Simulation summary

Formula, Space group, observed, Method, Remark, Average volume per atom [Å3/atom]
Al8Au, I4/mmm, -, DFT-PBEsol, -, 16.1
AlIrTcTa, F-43m, -, DFT (r2SCAN), -, 14.9
Al2Pd3Ca, P6/mmm, -, vdW-DF2, -, 19.3
Al3Ag2CuY3, P-62m, -, PET-MAD-S 1.6 (machine-learned potential), -, 20.7
InCu6Y6Ge2, C2/m, -, DFT-PBEsol, -, 19.5
ZnTe, C222, ZnTe (F-43m): volume 28.08 Å³/atom (diffraction), SevenNet-l3i5 (machine-learned potential), -, 26.6
RhPt2Bi4, C2/m, -, DFT (r2SCAN), -, 24.2
In3CdIr2Sr4, Cm, -, HSE12s, -, 29.1
InNbS2, P-6m2, -, DFT (r2SCAN), -, 20.9
NaCl-type thorium monocarbide, -, -, DFT (r2SCAN), -, 19.3
Zn2AuLa8, C2/m, -, r2SCAN+D3(BJ), -, 30.4
ZrPdSb2, P4/nmm, -, DFT (r2SCAN), -, 21.3
Ba2ScTiO6, Fm-3m, -, OFR2, doubtful, 13.4
NaCs3Te4, Immm, -, DFT (r2SCAN), -, 49.9
TiWNb2C4, R3m, -, DFT (r2SCAN), -, 10.7
TiZnBaSe4, P4/nbm, -, MACE-MPA-0 (machine-learned potential), -, 31.3
EuZn2Ge2, I4/mmm, -, DFT-PBEsol, -, 18.8
Pt8SeS7, P1, -, hybrid DFT (HSE06), -, 17.3
Zn2MgO3, Cc, -, DFT (r2SCAN), -, 11.8
PtZr4Si, P4/mcc, -, DFT-PBEsol, -, 19.4
Ga2SiTe, I-42d, -, DFT-PBEsol, -, 25.8
IrFe5, Cmmm, -, DFT (r2SCAN), -, 12.3
Zn3Cd2Se2Te3, Cm, -, DFT-PBEsol, -, 27.9
Hg2STe, Fdd2, -, Stillinger-Weber (force field), -, 29.1
NbSn2S4Se2, C2/m, -, r2SCAN+D3(BJ), -, 23.4
Cu2AgAsSe3S, Cm, -, DFT-PBEsol, -, 21.5
Ti4IrCo, P4/mmm, -, PET-OMat-S (machine-learned potential), -, 14.9
Ti2CaSrO6, I-42m, -, DFT-PBEsol, -, 11.4
SnCuAg2Se4, I-42m, -, DFT (r2SCAN), -, 25.4
Ta3W2C5, Immm, -, MACE-MPA-0 (machine-learned potential), -, 10.9
LiLa2SbO6, P21/c, volume 12.81 Å³/atom (diffraction), DFT-PBEsol, -, 12.7
InTi2N MAX phase, -, -, DFT-PBEsol, -, 14.0